First-principles data

r2SCAN meta-GGA gives Fe(Cr) in CrPd3Au2 [#10] (substitution level 1/4) (remark: doubtful: it includes the strain energy of another functional's geometry) a ΔE_sub of 0.34 eV.
SCAN+rVV10 predicts that KAuCdS2 [#13] has a hole effective mass mh* harmonically averaged over directions of 0.940 m0.
TM gives a neutral Sn vacancy (next to 1 Ge, 1 Si and 2 Sn) in Sn3Ge2Si7 [Cm] (36-atom cell) a N(E) within ~0.4 eV of EF of 0.136 states/eV per atom.
r2SCAN meta-GGA predicts that the (100) MgZrRh surface [#129] (6.5 Å thick film) has a N(E) within ~0.2 eV of EF of 0.619 states/eV per atom.
HSE06 hybrid DFT predicts that the (100) surface of CoPtNi2 [I4/mmm] (5.4 Å film) has a vacuum work function of 4.33 eV.
rMGGAC predicts that Rb2PdBr3I [#38] (remark: doubtful) has a hole effective mass mh* harmonically averaged over directions of 2.993 m0.
HSEsol gives the (110) Ba2TbSbO6 surface [#225] (8.9 Å thick film) a VBM depth below vacuum of 5.00 eV.
r2SCAN meta-GGA predicts that the (010) surface of Ag2CdGeSe3Te [Cm] (4.2 Å film) has a calculated band-gap energy of 1.95 eV.
mBJ predicts that Ge2Mg2SeS2Te [#8] has a me* of 0.45 m0.
SG4 gives the (101) surface of FeSi2 [P4/mmm] (11.9 Å film) a N(E) within ~0.2 eV of EF of 0.369 states/eV per atom.
MS-PBEl predicts that the (100) NiCu2Al surface [#119] (7.2 Å thick film) has a vacuum work function of 4.47 eV.
DFT (PBEsol) predicts that PtNi2Si3 [#160] has a bulk modulus B0 of 178 GPa.
r2SCAN meta-GGA predicts that tantalum(V) oxide (Ta2O5) [#65] has a calculated max. energy gap near EF of 2.635 eV and a calculated energy of the lowest unoccupied state relative to the highest occupied state of 2.635 eV. In the lab, Ta2O5 (Amm2) shows a band gap of 4.0 eV (powder, diffuse reflectance).
DFT (PBEsol) predicts that MoNi7 [#187] has a N(E) within ~0.4 eV of EF of 1.441 states/eV per atom.
r2SCAN meta-GGA gives SiGeO4 [#82] an optical absorption threshold at 10 per micron of 6.616 eV, a spectral reflectance at 589 nm of 4.735 %, a refractive index at 589 nm of 1.556, an extinction coefficient at 589 nm of 0.000 and a refractive index at 193 nm of 1.910.
PET-OMAD-S (machine-learned potential) gives neutral Hf(Nb) in HfNbAu [#129] (24-atom simulation cell, with respect to the elemental phases) a defect formation energy of 0.15 eV.
HSE06 hybrid DFT predicts that the (110) surface of FrAt [Pm-3m] (9.9 Å film) has a calculated minimum direct band gap of 3.249 eV.
MACE-MPA-0 (machine-learned potential) predicts that As(Si) (next to 1 Ge, 4 Si and 5 W) in W3GeSi5 [#42] (substitution level 1/15) has a ΔE_sub of 1.31 eV.
HSE06 hybrid DFT gives a neutral Au-on-In antisite in Sc2Au3In [P-3m1] (36-atom cell, from the pure elements) (remark: doubtful: it includes the strain energy of another functional's geometry) a defect formation energy of 0.28 eV.
DFT-LDA predicts that Si substituting for P (next to 1 B) in Ga2B3P5 [Imm2] (1 in 15) (remark: doubtful) has a total spin moment per cell of 0.078 μ_B and a maximum local spin moment of 0.023 μ_B.
DFT-LDA gives the (100) Ga2Al3As3Sb2 surface [#44] (6.2 Å thick film) (remark: doubtful) a vacuum work function of 4.90 eV.
r2SCAN+D3(BJ)-ATM gives As(Se) (site 1 of 2) in BPSe4 [#16] (substitution level 1/32) a total spin moment per cell of 1 μ_B and a maximum local spin moment of 0.166 μ_B.
r2SCAN+rVV10 gives Be substituting for P (site 1 of 4) in beta-ZnP2 [P21/c] (1 in 32) (remark: doubtful) a ΔE_sub of 1.67 eV.
r2SCAN meta-GGA predicts that neutral V(S) (site 1 of 2) in Cd5ZnS2Se4 [#8] (calculated in a cell of 36 atoms) has an average outward relaxation of the first-neighbor shell around the defect of -0.224 angstrom and a maximum atomic displacement in the host lattice of 0.748 angstrom.